Computed values

Calculations on V₄CoTiHf₂Ge₄ (#38) (at a pressure of 10 GPa) with HSE06 hybrid DFT yield a calculated energy gap of 0.00 eV. Calculations on SrSnWO6 (P312) with DD-RSH-CAM yield a calculated energy gap of 5.56 eV. With HSE06 hybrid DFT, we obtain for Al₂CuNiPt₂Ti₂ (#115) (uniaxially strained by -3% along [001], zero transverse strain) a calculated energy gap of 0.00 eV. Calculations on RbNa2P (R-3m) with DFT (PBEsol) yield a calculated energy gap of 0.17 eV. With WC, we obtain for YKS₂ (#166) a calculated energy gap of 2.24 eV. In the lab, YKS2 (R-3m) shows a band gap of 4.01 eV (doped, band edge in photoluminescence excitation). With HSE06 hybrid DFT, we obtain for ZrTi₂HfO₈ (#44) a calculated energy gap of 3.96 eV. With HSE12, we obtain for ordered W₀.₅Mo₀.₅Rh₃ (#187) a calculated energy gap of 0.00 eV. Calculations on Cu2Pt3 (P-3m1) with rSCAN yield a calculated energy gap of 0.00 eV.